First-principles data

r²SCAN run on orthorhombic Ru2Si3 finished: formation energy from the elements = -0.62 eV per atom
HSEsol run on CdI2-type Se2Zr finished: formation energy from the elements = -1.56 eV per atom
vdW-DF3-opt2 run on MAX-phase GaNTi2 finished: formation energy from the elements = -1.33 eV per atom
r²SCAN run on dolomite C2CaMgO6 finished: formation energy from the elements = -2.33 eV per atom; vs expt.: formation enthalpy = -2326.3 kJ/mol (298.15 K)
optB86b-vdW run on CoCr2O4 spinel finished: formation energy from the elements = -1.79 eV per atom; vs expt.: formation enthalpy = -1430 kJ/mol (298 K, thermochemical tables)
r²SCAN+D3 run on Ni5Pr in P6/mmm, hexagonal finished: formation energy from the elements = -0.21 eV per atom; vs expt.: formation enthalpy = -160.6 kJ/mol (CaCu5 type)
revPBE+D3 run on Fe3Si in Fm-3m, cubic finished: formation energy from the elements = -0.43 eV per atom; vs expt.: formation enthalpy = -103 kJ/mol, or -0.267 eV per atom (at 298 K, by metal solution calorimetry)
LDA run on EuCd2P2 in P-3m1 finished: formation energy from the elements = -0.66 eV per atom